Calculated properties

orthorhombic chlorine (Cmce), under 8 GPa pressure; rVV10 (remark: without LO-TO splitting); highest zone-center phonon 434 cm⁻¹; vs measured: Cl (Cmce) at ambient pressure: highest zone-centre phonon = 540 cm⁻¹ (15 K, Raman spectroscopy)
orthorhombic V3Ag (Cmmm); HSE12s (remark: doubtful: it relaxed to a cell whose proportions differ from the given one's by over 8%); transverse speed of sound in a polycrystal 2.459 km/s; elastic Debye temperature 342.0 K
monoclinic Ta2GeSi3 (C2); MACE-MPA-0 (machine-learned potential) (remark: without LO-TO splitting); highest zone-center phonon 331 cm⁻¹
rhombohedral thallium(I) nitrate (R3m); GGA-PBEsol (remark: doubtful); hole mass (harmonic mean over directions) 3.251 m_e
AgCuIn2Te4 (I-42m), -2% biaxial strain in the (001) plane; r2SCAN+D3(BJ); energy relative to the unstrained cell 4.157 meV/atom; mean in-plane stress, positive in tension -1.076 GPa
double antiperovskite Na6OSI2; PBEsol+D3(BJ); volume 23 Å³ per atom
tetragonal lead titanate, (110) plane strained biaxially by +1.5%; r2SCANh; volume 13 Å³ per atom; vs measured: unstrained PbTiO3 (P4mm): volume = 12.68 Å³/atom (298 K, diffraction)
rhombohedral Al7As5Sb2 (R3m), under 6 GPa pressure; r²SCAN; lowest optical phonon at the zone centre (negative if imaginary) 34.24 cm⁻¹
monoclinic Ca2PdSn3 (Cm); GGA-PBEsol; density of states within about 0.2 eV of the Fermi level 0.460 states/eV per atom; shear modulus (Hill average) 25.37 GPa; Young's modulus (Hill average) 66.29 GPa; Drude plasma energy (mean over directions) 3.191 eV; resistivity times mean free path, ρλ (mean over directions) 25.21 10⁻¹⁶ Ω m²; Poisson's ratio (Hill average) 0.306
Ti6BSb2 (P-62m); r2SCAN+rVV10; computed band gap 0.0 eV
cubic LiMgPtSn (F-43m); PET-OMAD-S (machine-learned potential); formation energy -0.7 eV per atom
tetragonal HfZrSi (P4/nmm); r2SCAN+rVV10; formation energy -0.7 eV per atom